Computed values

With DFT-PBE, we obtain for LaYSi₂O₇ (C2) an enthalpy of formation of -3.23 eV atom⁻¹.
Experimentally, HfO2 (phase not stated) has a band gap of 5.5 eV. Calculations on anatase HfO₂ (I4₁/amd) with DFT-HSE06 yield a calculated bandgap of 6.12 eV.
With HSE06@PBE, we obtain for Sr₃CdF₈ (C2/m) a calculated smallest valence-to-conduction band gap at the same k-point of 7.160 eV.
As measured, unstrained LaB6 (Pm-3m) has a Poisson's ratio of 0.2 and a Debye temperature of 710 K (diffraction, x-ray). With DFT-r2SCAN, we obtain for LaB6 (Pm-3m) (on the lattice of YB6) a Poisson's ratio (Voigt–Reuss–Hill average) of 0.209, a longitudinal sound velocity vl (polycrystalline) of 9.184 km/s, a polycrystalline shear wave velocity of 5.569 km/s and a Debye temperature from elastic constants of 856.9 K.
With DFT-PBE, we obtain for HfLi₂O₃ (C2/c) a me* of 0.72 m_0.
Calculations on CeLaO₃ (P3m1) (+1.6% isotropic strain within the (0001) plane) with PBEsol+D3(BJ) yield a maximum local spin moment of 0.788 μ_B.
Experimentally, MgSrF4 (P21) has a volume of 13.31 Å³/atom (298 K, diffraction). With DFT-PBEsol, we obtain for MgSrF₄ (P4/mmm) a cell volume per atom of 13.1 Å³/atom.
With DFT-r2SCAN, we obtain for Na3LiNb4O12 (C2) (+0.75% biaxial strain in the (001) plane) an energy relative to the unstrained structure of 1.233 meV atom⁻¹ and a mean in-plane normal stress in the tension-positive convention of 1.924 GPa.